Simulation summary

DFT-PBE run on GaP (space group No. 186), on the lattice of InP finished: bulk modulus = 19 GPa [measured: unstrained GaP (zincblende, F-43m): bulk modulus 88.7 GPa]
DFT-PBE run on TiN, on the lattice of ZrN finished: bulk modulus = 88 GPa [measured: unstrained TiN (cubic, Fm-3m): bulk modulus 325 GPa]
DFT-PBE run on ScN (space group No. 186), on the lattice of InN finished: bulk modulus = 89 GPa [measured: ScN (Fm-3m): bulk modulus 221 GPa (powder, synchrotron XRD in a diamond anvil cell to 53.9 GPa)]
PET-OMat-S (machine-learned potential) run on YSc3InN5 (space group No. 65) finished: bulk modulus = 174 GPa
PET-OMAD-S (machine-learned potential) run on ordered W0.25Mo0.75N (space group No. 164) finished: bulk modulus = 352 GPa
PET-OMat-S (machine-learned potential) run on Ta2TiNbO8 (space group No. 44) finished: bulk modulus = 220 GPa
MACE-MPA-0 (machine-learned potential) run on HgFeAl4Se8 (space group No. 216) finished: bulk modulus = 64 GPa
DFT-r2SCAN run on In2AlAs3 (space group I-4m2) finished: bulk modulus = 64 GPa
DFT-r2SCAN run on Y2InN3 (space group No. 164), at 10 GPa finished: bulk modulus = 215 GPa
MACE-MPA-0 (machine-learned potential) run on Li2NiIn (space group F-43m) finished: bulk modulus = 55 GPa
PET-OMat-S (machine-learned potential) run on LiSrTiH6 (space group No. 216) finished: bulk modulus = 36 GPa
PET-OMAD-S (machine-learned potential) run on Hf3Cu4As2 (space group No. 189) finished: bulk modulus = 143 GPa
PET-MAD-S 1.6 (machine-learned potential) run on LiSbTe2 (space group R-3m) finished: bulk modulus = 30 GPa
DFT-PBE run on beta′-ZnAg finished: bulk modulus = 92 GPa
MACE-MPA-0 (machine-learned potential) run on Zr7NiSi8 (space group No. 6) finished: bulk modulus = 126 GPa
AM05 run on BaCu2S2 (space group I4/mmm) finished: bulk modulus = 75 GPa
PET-OMat-S+D3(BJ) (machine-learned potential) run on In2AsSb (space group P3m1) finished: bulk modulus = 45 GPa
DFT (LDA) run on SnC (space group No. 166) finished: bulk modulus = 111 GPa
DFT-PBEsol run on B2 NiAl (space group Pm-3m) finished: bulk modulus = 173 GPa [measured: bulk modulus 158 GPa]
PET-OMat-S+D3(BJ) (machine-learned potential) run on Sn3Ge3N8 (space group Imm2) finished: bulk modulus = 186 GPa
PET-OMat-S (machine-learned potential) run on Rb2LiTe3 (space group Cmcm) finished: bulk modulus = 13 GPa
DFT-PBEsol run on GaAl2As3 (space group No. 9) finished: bulk modulus = 71 GPa
DFT (LDA) run on Sn5Si3 (space group P-43m) finished: bulk modulus = 60 GPa
Stillinger-Weber (force field) run on ordered Hg0.5Zn0.5S (space group No. 186) finished: bulk modulus = 87 GPa
PET-OMAD-S (machine-learned potential) run on AlGaO3 (space group No. 161) finished: bulk modulus = 224 GPa
PET-MAD-S 1.6 (machine-learned potential) run on zinc-blende ZnS finished: bulk modulus = 75 GPa [measured: bulk modulus 78 GPa (cubic, polycrystal, 293 K, isotropic average from single-crystal data)]
MACE-MPA-0 (machine-learned potential) run on ordered Sn0.25Ge0.25Si0.5O2 (space group No. 5) finished: bulk modulus = 18 GPa
rVV10 run on PbCdSeTe (space group No. 160) finished: bulk modulus = 23 GPa
PET-OMat-S+D3(BJ) (machine-learned potential) run on Bi2OSe2 (space group No. 129) finished: bulk modulus = 66 GPa
DFT (LDA) run on In3PAs2 (space group No. 156) finished: bulk modulus = 63 GPa
DFT-PBE run on Nb (space group Im-3m) finished: bulk modulus = 168 GPa [measured: bulk modulus 169 GPa (bcc)]
SevenNet-l3i5 (machine-learned potential) run on Zn7S6Se (space group No. 160) finished: bulk modulus = 68 GPa